According to PW91, a neutral zinc monovacancy (VZn) (site 3 of 4) in CdMgO₆Zn₄ (Cm) (36-atom simulation cell) has a calculated largest gap near E_F of 1.047 eV and a calculated gap between the highest occupied and lowest unoccupied levels of 0.000 eV.
According to r2SCAN+rVV10, MnNiTi2O6 (R3) (remark: doubtful) has a calculated largest gap near E_F of 1.105 eV.
At the DFT (PBEsol) level, a silver-on-cadmium substitution (AgCd) (site 2 of 4) in Cd₆SSe₅ (R3) (4.17% Ag substitution) shows a calculated largest gap near E_F of 0.492 eV and a calculated gap between the highest occupied and lowest unoccupied levels of 0.000 eV.
According to HSE06 hybrid DFT, Cu₃LiO₂ (R3̄m) has a calculated largest gap near E_F of 2.636 eV and a calculated gap between the highest occupied and lowest unoccupied levels of 2.636 eV.
According to DFT (PBE), a neutral cadmium monovacancy (VCd) in a sheet of CdF₂ (36-atom simulation cell) has a calculated largest gap near E_F of 3.922 eV and a calculated gap between the highest occupied and lowest unoccupied levels of 0.000 eV.
At the rev-vdW-DF2 level, SeTeW (Pnnm) shows a calculated largest gap near E_F of 0.827 eV and a calculated gap between the highest occupied and lowest unoccupied levels of 0.827 eV.
According to RPBE, a lead-on-barium substitution (PbBa) (site 1 of 2) in Ba₃HfO₉Ti₂ (Pmm2) (substitution level 1/6) has a calculated largest gap near E_F of 2.310 eV and a calculated gap between the highest occupied and lowest unoccupied levels of 2.310 eV.
At the DFT (PBE) level, Ge₂Si₃ (Cm) (remark: doubtful) shows a calculated largest gap near E_F of 0.468 eV and a calculated gap between the highest occupied and lowest unoccupied levels of 0.468 eV.
At the HSE06@PBE level, a neutral sulfur monovacancy (VS) in tetragonal S₂Si (24-atom simulation cell) shows a calculated largest gap near E_F of 3.688 eV and a calculated gap between the highest occupied and lowest unoccupied levels of 3.688 eV.
According to B3LYP, AgAlCl₆Cs₂ (Fm3̄m) has a calculated largest gap near E_F of 4.079 eV and a calculated gap between the highest occupied and lowest unoccupied levels of 4.079 eV.
According to DFT (PBEsol), a neutral F vacancy in FeOF (Pmn21) (24-atom cell) (remark: doubtful) has a calculated largest gap near E_F of 0.529 eV and a calculated gap between the highest occupied and lowest unoccupied levels of 0.000 eV.
According to DFT (PBE), Cd2SSe (P3m1) has a calculated largest gap near E_F of 0.642 eV and a calculated gap between the highest occupied and lowest unoccupied levels of 0.642 eV.
According to HSE06 hybrid DFT, K on the Rb site in vacancy-ordered double perovskite rubidium hexabromostannate (Fm-3m) (1/8 substitution) (remark: doubtful) has a calculated largest gap near E_F of 2.367 eV.
At the r2SCAN+rVV10 level, a gallium-on-cobalt substitution (GaCo) in Al₂CoO₄ (Fd3̄m) (substitution level 1/8) (remark: doubtful: the moment doesn't fit the electron count, so bands are partly filled on this k-mesh) shows a calculated largest gap near E_F of 1.747 eV and a calculated gap between the highest occupied and lowest unoccupied levels of 0.000 eV. As measured, Al2CoO4 (Fd-3m) has a band gap of 3.9 eV (powder, nanostructure, diffuse reflectance).
At the GFN1-xTB (tight binding) level, a substitutional phosphorus atom (PSi) (site 1 of 3) in open-framework Si (Si24) (Cmcm) (substitution level 1/36) shows a calculated largest gap near E_F of 0.411 eV and a calculated gap between the highest occupied and lowest unoccupied levels of 0.000 eV. In experiments on undoped Si (Si24, Cmcm), the band gap is 1.35 eV (quasi-direct).
According to DFT (PBE), Cs₂I₆Pt (Fm3̄m) has a calculated largest gap near E_F of 0.401 eV and a calculated gap between the highest occupied and lowest unoccupied levels of 0.401 eV. As measured, Cs2I6Pt (Fm-3m) has an optical gap of 1.3 eV (powder, UV-vis-NIR with integrating sphere).
At the B3LYP level, Ti substituting for Zr in HfZrO4 (Pc) (1 in 4) shows a calculated largest gap near E_F of 4.866 eV and a calculated gap between the highest occupied and lowest unoccupied levels of 4.866 eV.
At the DFT (PBE) level, a sulfur-on-nitrogen substitution (SN) (next to 1 Ga and 3 In) in GaInN₂ (P3m1) (1 in every 18, with +1% equibiaxial strain parallel to (0001) in the ordered crystal's frame) shows a calculated largest gap near E_F of 0.256 eV and a calculated gap between the highest occupied and lowest unoccupied levels of 0.000 eV. Measurements on In0.5Ga0.5N (alloy, wurtzite, P63mc) find a band gap of 1.75 eV (film, 295 K, optical absorption).
According to r2SCANh, Al₃AsP₂ (P1) has a calculated largest gap near E_F of 2.267 eV and a calculated gap between the highest occupied and lowest unoccupied levels of 2.267 eV.
At the LAK level, H₂MnO₂ (C2/m) shows a calculated largest gap near E_F of 1.727 eV and a calculated gap between the highest occupied and lowest unoccupied levels of 1.727 eV.
According to HSE06 hybrid DFT, Ba₂HfO₆Zr (P4/mmm) has a calculated largest gap near E_F of 4.867 eV and a calculated gap between the highest occupied and lowest unoccupied levels of 4.867 eV.
At the DFT-LDA level, the neutral selenium self-interstitial (Seᵢ) in 2H-Se₂W (P6₃/mmc) (+0.5% biaxial strain in the (0001) plane, 24-atom supercell) shows a calculated largest gap near E_F of 0.338 eV and a calculated gap between the highest occupied and lowest unoccupied levels of 0.000 eV. As measured, undoped Se2W (layer-type, P63/mmc) has a band gap of 1.2 eV.
At the LAK level, a neutral silicon-on-germanium antisite defect (SiGe) in GeN₄Si₂ (P2₁/m) (28-atom simulation cell) shows a calculated largest gap near E_F of 4.623 eV and a calculated gap between the highest occupied and lowest unoccupied levels of 4.623 eV.
At the DFT (PBE) level, scheelite GeO₄Zr shows a calculated largest gap near E_F of 3.975 eV and a calculated gap between the highest occupied and lowest unoccupied levels of 3.975 eV.